Simulation summary

crystal & space group & system & measured & theory & remark & result \\
\hline
Ca2ZnAs2 & Cmc21 & - & - & HSE06 & - & calculated band gap 1.56 eV \\
VOF2 & Cc & - & - & r²SCAN & - & magnetic moment 0.00 μB/atom \\
Sb5As3O12 & P1 & - & - & PBE & - & magnetic moment 0.00 μB/atom \\
GdNi4B & P6/mmm & - & saturation moment per atom = 1.23 μB & r²SCAN & - & largest atomic moment 7.06 μB; magnetisation 1.11 T; size of the spin polarisation at Fermi level 8 %; lead of parallel spins over the best other order 7 meV per magnetic atom \\
RbMgSb & P4/nmm & - & - & HSE06 & - & calculated band gap 1.64 eV \\
Rb3Mn4F12 & P4/mmm & - & - & r²SCAN & the magnetic order is undecided & largest atomic moment 4.14 μB; magnetisation 0.00 T; size of the spin polarisation at Fermi level 0.0 %; lead of parallel spins over the best other order -3 meV per magnetic atom \\
NaAgMoO4 & C2/m & - & - & r²SCAN & - & formation energy -1.77 eV/atom \\
LiIrBeSi & F-43m & - & - & PBE & - & formation energy -0.50 eV/atom \\
CrTiO4 & Pmn21 & element: Li & - & r2SCAN+U & - & mean voltage of filling it with Li 3.91 V; capacity on filling it with Li 80 mAh/g \\
CsRbBi2O4 & C2 & - & - & r²SCAN & - & calculated band gap 2.62 eV \\
Cs4AgI3 & Pm-3m & - & - & r2SCAN+rVV10 & - & volume 55.7 Å³/atom \\
Ba2SrI6 & P-62m & - & - & r2SCAN+rVV10 & - & volume 39.8 Å³/atom \\
Rb3Mg2HgBi3 & Cmme & - & - & r2SCAN+rVV10 & - & formation energy -0.50 eV/atom \\
NaHfON & R-3m & - & - & r²SCAN & - & volume 12.5 Å³/atom \\
OsO3 & Pm-3m & - & - & r²SCAN & - & volume 13.0 Å³/atom \\
NaBaP & P-62m & - & - & r2SCAN+rVV10 & - & density 3.78 g/cm³; energy above competing phases -76 meV/atom; cohesive energy 3.30 eV/atom \\
Cr3Re2 & I4/mmm & - & - & PBE & - & volume 12.9 Å³/atom \\
K2AlF5 & P4/mmm & - & K2AlF5 (K2AlF5-2, orthorhombic Pbcn): density = 2.959 g/cm³ (single crystal, 293 K, X-ray density, single-crystal X-ray diffraction) & r²SCAN & - & density 2.59 g/cm³; energy above competing phases -2 meV/atom \\
TaNi3B4 & P63/m & - & - & PBE & - & volume 9.1 Å³/atom \\
WRh3 & P63/mmc & - & - & r²SCAN & - & shear modulus 148 GPa; Young's modulus 383 GPa \\
Li2LuPd & F-43m & - & - & r²SCAN & - & formation energy -0.32 eV/atom \\
Mn2FeCl6 & C2/m & - & - & r2SCAN+U & - & density 2.94 g/cm³; energy above competing phases 1 meV/atom \\
NaNi2O4 & C2/m & double counting: following, kelvin: 600 & - & PBEsol+DMFT at 600 K, paramagnetic & - & paramagnet's gap by DMFT 0.0 eV; mass enhancement by DMFT 1.9; electronic heat capacity coefficient γ by DMFT, per formula unit 41.2 mJ/(mol K²); paramagnet's largest lasting local moment along one axis by DMFT 0.5 μB; largest instantaneous local moment along one axis by DMFT 1.27 μB \\
defect chalcopyrite CdGa2Te4 & - & - & volume = 31.32 Å³/atom (diffraction) & r²SCAN & - & volume 32.9 Å³/atom \\